Relaxed structures from a DFT study of In on Zn's site in ZnS (F-43m)

They can include metastable forms and reference structures, such as a clean host or a free molecule. Learned potentials proposed many of the starting structures, and made any amorphous part.

A periodic cell (InS27Zn26, charge +1), relaxed in r2SCAN:
54
Lattice="-8.0852 0 8.0852 0 8.0852 8.0852 -8.0852 8.0852 0" pbc="T T T"
Zn -2.743 2.747 0.032
Zn -5.351 5.356 0.038
Zn -2.736 0.038 2.739
Zn -5.387 2.698 2.697
Zn -0.032 2.745 2.743
Zn -8.045 5.355 2.734
Zn -2.698 5.387 2.698
Zn -5.345 8.052 2.741
S -4.041 4.035 4.044
S -9.427 9.427 4.05
S -6.735 6.734 4.052
Zn -5.348 0.038 5.348
Zn -8.053 2.747 5.342
Zn -2.742 8.052 5.343
Zn -2.697 2.698 5.388
Zn -10.772 5.406 5.398
Zn -5.387 5.387 5.388
Zn -0.038 5.354 5.35
Zn -8.084 8.089 5.401
Zn -5.4 10.778 5.399
S -6.739 4.042 6.741
S -9.429 6.736 6.741
S -4.048 6.734 6.738
S -12.122 9.427 6.742
S -6.737 9.427 6.74
S -9.431 12.116 6.74
Zn -2.734 5.354 8.049
In -8.087 0.021 8.083
Zn -5.343 2.745 8.054
Zn -8.085 5.404 8.085
Zn -10.771 8.089 8.086
Zn -5.4 8.089 8.085
Zn -8.085 10.774 8.085
S -9.429 4.042 9.431
S -12.119 6.734 9.435
S -6.739 6.736 9.431
S -9.43 9.427 9.433
S -4.045 9.426 9.431
S -12.123 12.129 9.447
S -6.736 12.116 9.433
S -14.743 9.501 9.513
S -9.493 14.752 9.498
Zn -5.398 5.406 10.772
Zn -8.086 8.089 10.77
Zn -10.771 10.777 10.77
S -9.433 6.735 12.121
S -12.128 9.447 12.128
S -6.74 9.427 12.124
S -14.809 12.129 12.132
S -9.445 12.13 12.124
S -12.127 14.809 12.129
S -9.512 9.505 14.742
S -12.131 12.13 14.81
S -14.758 14.752 14.76

A periodic cell (InS27Zn26, charge -1), relaxed in r2SCAN:
54
Lattice="-8.0852 0 8.0852 0 8.0852 8.0852 -8.0852 8.0852 0" pbc="T T T"
In -7.493 7.472 0.595
Zn -2.798 0.076 2.735
S -4.07 4.088 4.014
S -6.77 6.781 4.037
S -9.463 9.477 4.032
Zn -5.349 0.078 5.29
Zn -2.713 2.759 5.371
Zn -5.422 5.448 5.364
Zn -8.112 8.126 5.382
S -6.753 4.08 6.706
S -9.443 6.757 6.728
S -4.063 6.766 6.716
S -12.135 9.479 6.707
S -6.751 9.452 6.731
S -9.446 12.17 6.727
Zn -5.365 2.8 8.038
Zn -8.09 5.413 8.081
Zn -2.775 5.389 8.057
Zn -10.789 8.125 8.059
Zn -5.399 8.106 8.084
Zn -8.1 10.809 8.073
S -9.466 4.078 9.415
S -6.733 6.741 9.436
S -12.134 6.78 9.401
S -9.441 9.45 9.421
S -4.071 9.48 9.419
S -12.117 12.123 9.443
S -6.764 12.163 9.403
S -14.651 9.779 9.602
S -9.783 14.657 9.654
Zn -10.805 5.449 10.747
Zn -5.428 10.836 10.743
Zn -8.132 2.799 10.804
Zn -8.085 8.104 10.772
Zn -13.475 8.155 10.781
Zn -10.781 10.794 10.808
Zn -13.47 13.471 10.789
Zn -8.14 13.481 10.804
S -9.454 6.766 12.108
S -6.751 9.478 12.099
S -14.815 12.121 12.142
S -12.13 14.824 12.126
S -12.071 9.416 12.183
S -9.415 12.073 12.197
Zn -8.115 5.39 13.4
Zn -13.448 10.792 13.474
Zn -10.788 13.472 13.467
Zn -10.686 8.152 13.57
Zn -8.127 10.699 13.571
S -14.599 14.655 14.473
S -12.058 12.072 14.839
S -9.269 9.285 14.986
Zn -10.684 10.698 16.126
Zn -13.448 13.479 16.11

A periodic cell (InS27Zn26, atomic moments summing to 0.7 μB), relaxed in r2SCAN:
54
Lattice="-8.0852 0 8.0852 0 8.0852 8.0852 -8.0852 8.0852 0" pbc="T T T"
Zn -2.721 2.728 0.017
Zn -2.737 0.017 2.739
Zn -5.389 2.706 2.69
Zn -0.015 2.732 2.726
Zn -8.075 5.364 2.723
Zn -5.364 8.076 2.714
S -4.039 4.042 4.042
S -6.734 6.735 4.04
S -9.433 9.433 4.045
Zn -5.335 0.017 5.336
Zn -8.06 2.73 5.355
Zn -2.689 2.704 5.391
Zn -10.773 5.387 5.388
Zn -5.386 5.399 5.385
Zn -8.084 8.088 5.389
Zn -2.714 8.073 5.365
S -6.728 4.047 6.732
S -9.43 6.734 6.736
S -4.038 6.733 6.737
S -12.12 9.433 6.73
S -6.736 9.428 6.738
S -9.428 12.13 6.737
Zn -5.35 2.735 8.064
Zn -13.435 5.358 8.086
Zn -8.081 5.395 8.082
Zn -2.726 5.36 8.077
Zn -10.777 8.089 8.081
Zn -5.388 8.088 8.085
Zn -8.083 10.784 8.083
In -8.069 16.126 8.081
S -9.432 4.046 9.435
S -12.124 6.733 9.429
S -6.733 6.733 9.433
S -9.427 9.427 9.429
S -4.042 9.433 9.437
S -12.122 12.116 9.439
S -6.734 12.131 9.428
S -14.686 9.581 9.561
S -9.592 14.682 9.59
Zn -10.781 5.397 10.78
Zn -8.08 8.089 10.777
Zn -10.776 10.776 10.779
Zn -13.473 13.471 10.776
S -9.427 6.732 12.124
S -12.121 9.425 12.126
S -6.726 9.432 12.121
S -14.81 12.115 12.124
S -9.433 12.116 12.127
S -12.121 14.799 12.124
Zn -8.089 5.356 13.435
Zn -13.471 10.776 13.472
S -14.648 14.672 14.647
S -9.555 9.57 14.693
S -12.118 12.114 14.812

A periodic cell (InS27Zn26, charge -1), relaxed in r2SCAN:
54
Lattice="-8.0852 0 8.0852 0 8.0852 8.0852 -8.0852 8.0852 0" pbc="T T T"
In -0.705 0.685 0.699
Zn -5.335 8.041 2.708
S -4.033 4.022 4.026
S -6.732 6.713 4.034
S -9.438 9.403 4.071
Zn -2.721 8.035 5.327
Zn -5.379 5.381 5.377
Zn -8.088 8.071 5.392
Zn -10.769 10.761 5.379
Zn -5.399 10.796 5.396
S -6.722 4.029 6.722
S -9.439 6.717 6.734
S -4.041 6.714 6.736
S -12.107 9.399 6.709
S -6.739 9.411 6.734
S -9.423 12.094 6.716
Zn -13.381 10.81 8.027
Zn -10.816 13.384 8.044
Zn -8.08 5.392 8.075
Zn -10.783 8.081 8.093
Zn -5.401 8.073 8.086
Zn -8.09 10.774 8.089
S -9.424 4.068 9.42
S -12.121 6.702 9.42
S -6.735 6.712 9.437
S -9.441 9.426 9.447
S -4.068 9.396 9.431
S -6.727 12.097 9.431
S -14.519 9.562 9.533
S -12.141 12.122 9.453
S -9.586 14.509 9.566
Zn -10.767 5.386 10.762
Zn -8.09 8.077 10.783
Zn -16.147 10.772 10.773
Zn -10.807 10.773 10.805
Zn -5.379 10.758 10.758
Zn -8.059 13.401 10.806
Zn -13.493 13.455 10.813
Zn -10.816 16.103 10.808
S -9.423 6.7 12.117
S -6.714 9.411 12.103
S -9.448 12.122 12.137
S -12.158 9.417 12.153
S -14.861 12.142 12.175
S -12.191 14.811 12.194
Zn -8.034 10.807 13.386
Zn -10.808 13.455 13.487
Zn -16.126 13.551 13.562
Zn -13.574 16.122 13.561
S -9.538 9.548 14.515
S -12.174 12.147 14.858
S -14.949 14.933 14.95
Zn -10.775 10.77 16.135
Zn -13.569 13.547 16.128

A periodic cell (InS64Zn63, charge +1), relaxed in r2SCAN:
128
Lattice="-10.7802 0 10.7802 0 10.7802 10.7802 -10.7802 10.7802 0" pbc="T T T"
Zn -2.749 2.751 0.03
Zn -5.391 5.391 0.01
Zn -8.032 8.034 0.031
Zn -2.748 0.033 2.748
Zn -5.399 2.702 2.701
Zn -0.03 2.751 2.749
Zn -8.08 5.383 2.7
Zn -2.702 5.399 2.702
Zn -10.749 8.034 2.749
Zn -5.383 8.08 2.701
Zn -8.031 10.753 2.749
S -4.042 4.04 4.043
S -6.738 6.736 4.043
S -9.434 9.434 4.049
S -12.125 12.126 4.048
Zn -5.39 0.011 5.39
Zn -8.079 2.702 5.381
Zn -2.701 2.702 5.4
Zn -10.77 5.391 5.39
Zn -5.39 5.39 5.39
Zn -0.01 5.391 5.391
Zn -13.475 8.088 5.399
Zn -8.079 8.08 5.398
Zn -2.701 8.08 5.382
Zn -10.78 10.782 5.41
Zn -5.39 10.771 5.39
Zn -8.085 13.477 5.401
S -6.738 4.04 6.738
S -9.431 6.737 6.739
S -4.042 6.736 6.738
S -12.128 9.43 6.74
S -6.739 9.43 6.739
S -14.821 12.127 6.74
S -9.431 12.128 6.741
S -12.128 14.82 6.74
Zn -8.032 0.033 8.032
Zn -10.751 2.751 8.031
Zn -0.031 8.034 8.032
Zn -2.75 10.753 8.031
Zn -5.381 2.702 8.079
Zn -13.476 5.403 8.085
Zn -8.078 5.399 8.079
Zn -2.701 5.383 8.08
Zn -16.162 8.088 8.086
Zn -10.778 8.088 8.087
Zn -5.398 8.08 8.079
Zn -13.473 10.783 8.088
Zn -8.088 10.778 8.087
Zn -10.783 13.474 8.088
Zn -5.401 13.477 8.085
Zn -8.087 16.163 8.087
S -9.434 4.047 9.435
S -12.129 6.739 9.432
S -6.738 6.737 9.432
S -14.82 9.431 9.433
S -9.433 9.431 9.433
S -4.048 9.434 9.434
S -17.513 12.126 9.435
S -12.127 12.126 9.433
S -6.74 12.128 9.431
S -14.82 14.82 9.432
S -9.432 14.82 9.432
S -12.126 17.513 9.435
Zn -2.749 8.034 10.75
In -10.781 0.005 10.78
Zn -8.032 2.751 10.75
Zn -10.78 5.412 10.78
Zn -5.39 5.391 10.77
Zn -13.474 8.088 10.783
Zn -8.087 8.088 10.778
Zn -16.151 10.782 10.78
Zn -10.78 10.781 10.78
Zn -5.41 10.782 10.78
Zn -13.473 13.474 10.778
Zn -8.088 13.474 10.782
Zn -10.781 16.154 10.78
S -12.126 4.048 12.126
S -14.822 6.737 12.129
S -9.431 6.739 12.129
S -17.512 9.434 12.127
S -12.127 9.431 12.128
S -6.74 9.43 12.129
S -14.82 12.128 12.13
S -9.432 12.126 12.128
S -4.048 12.126 12.125
S -17.505 14.834 12.137
S -12.128 14.82 12.129
S -6.74 14.82 12.129
S -14.835 17.505 12.136
S -9.434 17.512 12.126
S -20.14 12.199 12.201
S -12.196 20.142 12.198
Zn -8.085 5.403 13.476
Zn -10.783 8.088 13.473
Zn -5.399 8.087 13.475
Zn -13.473 10.778 13.473
Zn -8.088 10.783 13.473
Zn -16.16 13.477 13.475
Zn -10.778 13.474 13.472
Zn -13.474 16.163 13.474
S -12.129 6.737 14.822
S -14.822 9.43 14.822
S -9.432 9.431 14.821
S -17.505 12.137 14.836
S -12.13 12.128 14.82
S -6.739 12.127 14.822
S -20.204 14.834 14.836
S -14.823 14.824 14.823
S -9.432 14.82 14.821
S -17.517 17.518 14.824
S -12.135 17.505 14.835
S -14.834 20.205 14.834
Zn -8.086 8.088 16.162
Zn -10.781 10.782 16.15
Zn -13.476 13.477 16.159
Zn -16.171 16.172 16.17
S -12.127 9.435 17.513
S -14.836 12.137 17.505
S -9.435 12.126 17.513
S -17.518 14.824 17.518
S -12.137 14.835 17.506
S -20.205 17.505 17.506
S -14.824 17.518 17.517
S -17.506 20.205 17.507
S -12.201 12.2 20.14
S -20.144 20.142 20.144
S -14.835 14.834 20.204
S -17.506 17.505 20.206

A periodic cell (InS64Zn63, charge -1), relaxed in r2SCAN:
128
Lattice="-10.7802 0 10.7802 0 10.7802 10.7802 -10.7802 10.7802 0" pbc="T T T"
In -10.209 10.19 0.573
Zn -5.392 2.7 2.696
Zn -2.698 5.392 2.696
S -4.043 4.042 4.049
S -6.738 6.738 4.042
S -12.132 12.131 4.04
S -9.438 9.435 4.058
Zn -8.085 2.7 5.389
Zn -10.78 5.342 5.441
Zn -5.392 5.395 5.389
Zn -8.091 8.093 5.391
Zn -2.695 8.085 5.39
Zn -16.161 10.787 5.4
Zn -10.783 10.782 5.393
Zn -5.342 10.78 5.439
Zn -13.471 13.475 5.391
Zn -10.788 16.162 5.398
S -6.732 4.042 6.738
S -9.428 6.734 6.743
S -4.042 6.734 6.739
S -12.127 9.427 6.745
S -6.734 9.427 6.744
S -14.815 12.136 6.746
S -9.428 12.124 6.743
S -12.134 14.815 6.749
Zn -8.084 5.393 8.083
Zn -10.779 8.081 8.088
Zn -5.391 8.085 8.086
Zn -13.475 10.777 8.086
Zn -8.081 10.779 8.089
Zn -16.169 13.475 8.09
Zn -10.774 13.474 8.088
Zn -13.471 16.175 8.091
S -9.43 4.055 9.421
S -12.121 6.731 9.44
S -6.736 6.734 9.435
S -14.817 9.427 9.434
S -9.429 9.427 9.439
S -4.053 9.428 9.425
S -17.52 12.131 9.43
S -12.125 12.123 9.436
S -6.733 12.118 9.442
S -14.813 14.815 9.428
S -9.428 14.817 9.434
S -12.129 17.526 9.433
Zn -8.021 2.797 10.759
Zn -16.119 5.341 10.781
Zn -10.773 5.383 10.788
Zn -2.794 8.022 10.768
Zn -13.473 8.081 10.782
Zn -8.081 8.081 10.788
Zn -16.168 10.782 10.779
Zn -10.777 10.78 10.784
Zn -5.383 10.773 10.79
Zn -13.473 13.474 10.787
Zn -8.081 13.474 10.782
Zn -16.164 16.163 10.774
Zn -10.781 16.17 10.781
S -12.14 4.054 12.131
S -14.818 6.734 12.133
S -9.423 6.727 12.139
S -17.504 9.435 12.122
S -12.122 9.427 12.132
S -6.731 9.421 12.139
S -14.818 12.125 12.133
S -9.426 12.12 12.135
S -4.055 12.139 12.132
S -12.127 14.817 12.134
S -6.734 14.819 12.132
S -9.436 17.503 12.125
S -17.458 14.853 12.153
S -14.858 17.453 12.156
S -20.02 12.479 12.32
S -12.494 20.013 12.344
Zn -10.802 2.796 13.539
Zn -16.17 8.093 13.47
Zn -10.773 8.081 13.48
Zn -18.863 10.818 13.479
Zn -13.472 10.78 13.48
Zn -8.078 10.775 13.484
Zn -2.805 10.805 13.549
Zn -16.161 13.469 13.504
Zn -10.778 13.474 13.48
Zn -18.856 16.157 13.487
Zn -13.471 16.16 13.506
Zn -8.091 16.171 13.47
Zn -16.164 18.852 13.488
Zn -10.818 18.858 13.486
S -12.126 6.734 14.825
S -14.817 9.426 14.828
S -9.423 9.421 14.831
S -12.12 12.119 14.829
S -6.733 12.127 14.828
S -9.429 14.819 14.827
S -17.506 17.498 14.838
S -17.467 12.109 14.875
S -14.8 14.795 14.858
S -20.189 14.852 14.884
S -12.114 17.462 14.879
S -14.86 20.183 14.885
Zn -10.771 10.773 16.179
Zn -18.838 13.469 16.18
Zn -13.455 13.457 16.214
Zn -16.159 16.157 16.183
Zn -13.471 18.84 16.182
Zn -18.856 18.852 16.18
S -12.136 9.428 17.508
S -9.429 12.14 17.506
S -17.484 14.795 17.542
S -20.187 17.452 17.485
S -14.8 17.481 17.541
S -17.457 20.184 17.482
S -14.763 12.093 17.578
S -12.094 14.761 17.58
Zn -10.793 8.023 18.769
Zn -8.012 10.806 18.758
Zn -16.127 13.457 18.887
Zn -13.458 16.129 18.884
Zn -18.836 16.159 18.87
Zn -16.159 18.84 18.869
Zn -13.373 10.796 18.968
Zn -10.794 13.373 18.97
S -19.996 20.013 19.849
S -14.761 14.76 20.247
S -17.461 17.461 20.227
S -11.977 11.976 20.364
Zn -13.371 13.372 21.547
Zn -18.854 18.856 21.523

A periodic cell (InS27Zn26, charge +1), relaxed in HSE06:
54
Lattice="-8.0852 0 8.0852 0 8.0852 8.0852 -8.0852 8.0852 0" pbc="T T T"
Zn -2.739 2.742 0.031
Zn -5.354 5.357 0.034
Zn -2.732 0.035 2.733
Zn -5.386 2.698 2.698
Zn -0.031 2.741 2.739
Zn -8.049 5.357 2.731
Zn -2.697 5.387 2.698
Zn -5.348 8.053 2.737
S -4.041 4.036 4.044
S -9.428 9.427 4.049
S -6.736 6.734 4.051
Zn -8.053 2.742 5.345
Zn -2.738 8.053 5.347
Zn -5.352 0.035 5.352
Zn -2.697 2.698 5.388
Zn -10.772 5.405 5.398
Zn -5.387 5.387 5.389
Zn -0.034 5.357 5.354
Zn -8.084 8.088 5.402
Zn -5.4 10.778 5.4
S -6.739 4.043 6.741
S -9.43 6.737 6.741
S -4.047 6.735 6.739
S -12.123 9.427 6.742
S -6.737 9.429 6.74
S -9.431 12.118 6.74
In -8.087 0.02 8.083
Zn -5.347 2.741 8.054
Zn -8.085 5.404 8.085
Zn -2.73 5.357 8.052
Zn -10.769 8.089 8.086
Zn -5.4 8.089 8.085
Zn -8.085 10.773 8.085
S -9.429 4.043 9.431
S -12.12 6.735 9.434
S -6.738 6.737 9.432
S -9.431 9.429 9.432
S -4.045 9.427 9.431
S -12.124 12.129 9.445
S -6.737 12.117 9.433
S -14.752 9.494 9.505
S -9.487 14.759 9.492
Zn -5.398 5.405 10.773
Zn -8.085 8.089 10.769
Zn -10.77 10.778 10.77
S -9.432 6.735 12.122
S -12.128 9.446 12.128
S -6.74 9.427 12.124
S -14.81 12.129 12.131
S -9.444 12.13 12.125
S -12.127 14.812 12.129
S -9.504 9.498 14.75
S -12.13 12.13 14.811
S -14.765 14.759 14.767

A periodic cell (InS27Zn26, net moment 1 μB), relaxed in HSE06 with forces of up to 0.12 eV/Å left:
54
Lattice="-8.0852 0 8.0852 0 8.0852 8.0852 -8.0852 8.0852 0" pbc="T T T"
Zn -2.715 2.723 0.014
Zn -2.738 0.021 2.738
Zn -5.391 2.708 2.688
Zn -0.015 2.728 2.721
Zn -8.078 5.367 2.72
Zn -5.37 8.08 2.708
S -4.038 4.044 4.039
S -6.737 6.736 4.039
S -9.433 9.434 4.045
Zn -5.336 0.02 5.337
Zn -8.063 2.725 5.362
Zn -2.688 2.707 5.391
Zn -5.386 5.401 5.384
Zn -8.085 8.09 5.389
Zn -2.708 8.078 5.371
S -6.731 4.048 6.733
S -9.429 6.731 6.733
S -4.038 6.735 6.738
S -12.118 9.433 6.731
S -6.733 9.428 6.737
S -9.426 12.132 6.738
Zn -5.357 2.73 8.065
Zn -13.439 5.364 8.083
Zn -8.082 5.397 8.084
Zn -2.726 5.363 8.079
Zn -10.774 8.088 8.079
Zn -5.388 8.089 8.086
Zn -8.082 10.784 8.082
In -8.064 16.112 8.088
S -9.432 4.046 9.434
S -12.126 6.735 9.426
S -6.73 6.731 9.432
S -9.427 9.428 9.43
S -4.043 9.435 9.435
S -12.124 12.116 9.438
S -6.735 12.133 9.427
S -14.712 9.561 9.537
S -9.59 14.694 9.585
Zn -10.779 5.401 10.777
Zn -8.079 8.087 10.775
Zn -10.777 10.778 10.781
Zn -13.472 13.471 10.778
S -9.426 6.735 12.127
S -12.122 9.423 12.126
S -6.729 9.433 12.12
S -14.811 12.113 12.123
S -9.429 12.116 12.128
S -12.12 14.8 12.125
Zn -8.087 5.36 13.436
Zn -13.468 10.777 13.471
Zn -10.775 13.468 13.473
S -9.523 9.542 14.724
S -14.656 14.686 14.65
S -12.118 12.112 14.817

A periodic cell (InS27Zn26, charge -1), relaxed in HSE06 with forces of up to 0.11 eV/Å left:
54
Lattice="-8.0852 0 8.0852 0 8.0852 8.0852 -8.0852 8.0852 0" pbc="T T T"
In -7.499 7.492 0.585
Zn -2.796 0.078 2.729
S -4.064 4.09 4.021
S -6.771 6.78 4.04
S -9.462 9.472 4.036
Zn -5.355 0.08 5.29
Zn -2.712 2.755 5.373
Zn -5.421 5.449 5.364
Zn -8.109 8.128 5.384
S -6.752 4.082 6.705
S -9.447 6.761 6.724
S -4.062 6.765 6.715
S -12.134 9.473 6.71
S -6.748 9.455 6.734
S -9.45 12.172 6.723
Zn -5.368 2.794 8.036
Zn -8.094 5.417 8.075
Zn -2.773 5.392 8.058
Zn -10.786 8.128 8.064
Zn -5.4 8.103 8.083
Zn -8.102 10.813 8.068
S -9.461 4.084 9.419
S -6.737 6.739 9.436
S -12.133 6.779 9.398
S -9.436 9.457 9.423
S -4.073 9.482 9.41
S -12.119 12.122 9.442
S -6.763 12.15 9.408
S -14.663 9.757 9.59
S -9.767 14.675 9.635
Zn -10.807 5.449 10.748
Zn -5.42 10.835 10.749
Zn -8.134 2.791 10.801
Zn -8.088 8.104 10.772
Zn -13.473 8.152 10.783
Zn -10.784 10.795 10.809
Zn -13.468 13.472 10.79
Zn -8.139 13.484 10.797
S -9.453 6.761 12.108
S -6.759 9.484 12.098
S -14.818 12.121 12.137
S -12.125 14.821 12.132
S -12.069 9.414 12.189
S -9.408 12.07 12.191
Zn -8.113 5.392 13.402
Zn -13.449 10.795 13.471
Zn -10.786 13.462 13.468
Zn -10.68 8.146 13.573
Zn -8.13 10.698 13.579
S -14.617 14.676 14.489
S -12.061 12.068 14.845
S -9.261 9.27 14.994
Zn -10.674 10.698 16.128
Zn -13.456 13.479 16.113

A periodic cell (InS27Zn26, net moment 1 μB), relaxed in HSE06:
54
Lattice="-8.0852 0 8.0852 0 8.0852 8.0852 -8.0852 8.0852 0" pbc="T T T"
Zn -2.7 2.706 0.011
In -7.995 7.945 0.096
Zn -2.765 0.035 2.749
Zn -5.403 2.725 2.681
Zn -0.027 2.747 2.728
S -4.048 4.054 4.035
S -6.749 6.745 4.033
S -9.444 9.444 4.044
Zn -5.337 0.036 5.322
Zn -8.071 2.705 5.386
Zn -2.698 2.719 5.386
Zn -10.775 5.389 5.394
Zn -5.398 5.41 5.375
Zn -8.094 8.098 5.386
Zn -2.696 8.08 5.39
Zn -5.386 10.775 5.394
S -6.737 4.057 6.73
S -9.432 6.743 6.736
S -4.051 6.738 6.736
S -12.125 9.443 6.727
S -6.745 9.432 6.74
S -9.435 12.141 6.734
Zn -5.356 2.748 8.057
Zn -8.087 5.404 8.084
Zn -2.75 5.356 8.073
Zn -10.783 8.098 8.077
Zn -5.395 8.094 8.086
Zn -8.091 10.793 8.08
S -9.441 4.055 9.433
S -12.137 6.747 9.421
S -6.736 6.737 9.432
S -9.43 9.431 9.426
S -4.056 9.445 9.435
S -12.13 12.113 9.45
S -6.748 12.149 9.421
S -14.699 9.6 9.555
S -9.645 14.679 9.607
Zn -10.793 5.411 10.771
Zn -5.393 5.391 10.779
Zn -13.454 8.094 10.802
Zn -8.083 8.093 10.774
Zn -10.776 10.777 10.784
Zn -8.098 13.452 10.813
S -9.435 6.74 12.12
S -12.11 9.426 12.144
S -6.736 9.445 12.113
S -14.807 12.114 12.128
S -9.435 12.101 12.149
S -12.127 14.795 12.131
Zn -8.097 5.36 13.423
S -14.651 14.685 14.616
S -9.462 9.471 14.793
S -12.107 12.103 14.818
Zn -13.442 13.453 16.157

A periodic cell (InS27Zn26, charge +1), relaxed in DD-RSH-CAM:
54
Lattice="-8.0852 0 8.0852 0 8.0852 8.0852 -8.0852 8.0852 0" pbc="T T T"
Zn -2.739 2.741 0.03
Zn -5.355 5.357 0.034
Zn -2.731 0.033 2.732
Zn -5.387 2.696 2.698
Zn -0.03 2.739 2.738
Zn -8.05 5.357 2.73
Zn -2.696 5.386 2.697
Zn -5.349 8.053 2.737
S -4.041 4.037 4.044
S -9.428 9.427 4.048
S -6.737 6.736 4.051
Zn -8.054 2.741 5.346
Zn -2.738 8.053 5.347
Zn -5.353 0.033 5.353
Zn -2.697 2.696 5.389
Zn -10.772 5.405 5.398
Zn -5.387 5.386 5.389
Zn -0.034 5.357 5.355
Zn -8.084 8.088 5.402
Zn -5.4 10.777 5.4
S -6.74 4.043 6.742
S -9.43 6.737 6.741
S -4.047 6.736 6.74
S -12.123 9.427 6.742
S -6.738 9.429 6.74
S -9.43 12.118 6.74
In -8.087 0.021 8.083
Zn -5.347 2.739 8.056
Zn -8.085 5.404 8.085
Zn -2.729 5.357 8.053
Zn -10.769 8.088 8.086
Zn -5.401 8.088 8.085
Zn -8.085 10.772 8.085
S -9.429 4.043 9.43
S -12.12 6.736 9.433
S -6.739 6.737 9.431
S -9.431 9.429 9.432
S -4.045 9.427 9.43
S -12.124 12.131 9.447
S -6.737 12.118 9.432
S -14.756 9.491 9.501
S -9.483 14.764 9.487
Zn -5.398 5.404 10.773
Zn -8.085 8.088 10.769
Zn -10.77 10.777 10.77
S -9.431 6.736 12.122
S -12.128 9.448 12.128
S -6.74 9.427 12.124
S -14.809 12.131 12.132
S -9.446 12.131 12.124
S -12.127 14.811 12.128
S -9.501 9.495 14.754
S -12.131 12.131 14.809
S -14.769 14.764 14.771

A periodic cell (InS27Zn26, net moment 1 μB), relaxed in DD-RSH-CAM:
54
Lattice="-8.0852 0 8.0852 0 8.0852 8.0852 -8.0852 8.0852 0" pbc="T T T"
In -7.81 7.783 0.268
Zn -2.783 0.06 2.737
Zn -5.417 2.762 2.659
S -4.059 4.081 4.019
S -6.775 6.763 4.016
S -9.456 9.459 4.032
Zn -5.34 0.062 5.296
Zn -2.706 2.749 5.37
Zn -5.429 5.424 5.357
Zn -8.105 8.115 5.38
Zn -2.64 8.065 5.437
S -6.749 4.056 6.717
S -9.435 6.75 6.728
S -4.075 6.739 6.724
S -6.75 9.444 6.732
S -12.129 9.461 6.706
S -9.442 12.165 6.722
Zn -5.359 2.762 8.039
Zn -8.086 5.411 8.076
Zn -2.783 5.357 8.055
Zn -10.782 8.116 8.059
Zn -5.404 8.102 8.083
Zn -8.096 10.809 8.066
S -9.443 4.056 9.413
S -6.732 6.735 9.431
S -12.146 6.762 9.388
S -9.43 9.444 9.413
S -4.071 9.463 9.425
S -6.764 12.176 9.398
S -12.124 12.102 9.452
S -14.687 9.634 9.56
S -9.678 14.693 9.582
Zn -10.804 5.423 10.734
Zn -8.122 2.762 10.804
Zn -5.387 5.389 10.777
Zn -13.446 8.1 10.801
Zn -8.079 8.103 10.759
Zn -10.773 10.766 10.8
Zn -8.129 13.454 10.808
S -9.438 6.739 12.087
S -6.736 9.464 12.091
S -14.797 12.103 12.127
S -12.121 14.8 12.129
S -12.073 9.395 12.175
S -9.419 12.064 12.182
Zn -8.109 5.358 13.383
Zn -8.085 10.715 13.53
Zn -13.449 10.766 13.476
Zn -10.771 13.463 13.476
S -14.666 14.695 14.572
S -12.065 12.065 14.828
S -9.321 9.293 14.928
Zn -13.438 13.453 16.119
Zn -10.717 10.715 16.163

A periodic cell (InS27Zn26, charge -1), relaxed in DD-RSH-CAM:
54
Lattice="-8.0852 0 8.0852 0 8.0852 8.0852 -8.0852 8.0852 0" pbc="T T T"
In -7.499 7.488 0.585
Zn -2.801 0.08 2.734
S -4.066 4.087 4.019
S -6.772 6.782 4.043
S -9.462 9.477 4.035
Zn -5.35 0.082 5.286
Zn -2.71 2.758 5.374
Zn -5.423 5.447 5.36
Zn -8.111 8.125 5.383
S -6.756 4.084 6.703
S -9.443 6.761 6.728
S -4.067 6.767 6.712
S -12.133 9.478 6.709
S -6.753 9.453 6.732
S -9.445 12.172 6.727
Zn -5.365 2.801 8.032
Zn -8.091 5.416 8.079
Zn -2.779 5.389 8.055
Zn -10.788 8.125 8.06
Zn -5.401 8.107 8.082
Zn -8.101 10.809 8.072
S -9.467 4.083 9.414
S -6.735 6.745 9.435
S -12.128 6.781 9.398
S -9.439 9.452 9.419
S -4.076 9.485 9.415
S -12.116 12.121 9.449
S -6.765 12.154 9.404
S -14.672 9.761 9.581
S -9.77 14.683 9.628
Zn -10.809 5.447 10.747
Zn -5.425 10.84 10.745
Zn -8.137 2.799 10.804
Zn -13.478 8.146 10.778
Zn -8.087 8.106 10.77
Zn -10.778 10.791 10.811
Zn -13.473 13.47 10.786
Zn -8.135 13.487 10.793
S -9.458 6.768 12.104
S -6.755 9.484 12.095
S -14.809 12.118 12.143
S -12.13 14.814 12.127
S -12.066 9.41 12.188
S -9.41 12.073 12.198
Zn -8.117 5.389 13.394
Zn -13.445 10.789 13.477
Zn -10.785 13.469 13.469
Zn -10.674 8.145 13.582
Zn -8.126 10.69 13.581
S -14.626 14.683 14.485
S -12.056 12.071 14.844
S -9.235 9.251 15.019
Zn -10.673 10.688 16.13
Zn -13.46 13.484 16.117
